Task: estimate the PBEsol result for tetragonal Cu2ZnTiSe4 (space group I-42m).
Answer: atomic volume 21.5 Å3/atom

Q: What does PET-MAD-S 1.6+D3(BJ) (machine-learned potential) give for triclinic C20H20S2 (space group P-1) (at 1 gigapascals) (remark: doubtful: it relaxed to a cell whose proportions differ from the given one's by over 8%)?
A: The atomic volume is 8.7 Å3/atom.
Experimentally, C20H20S2 (P-1) at ambient pressure has a volume of 10.03 Å³/atom (300 K, diffraction).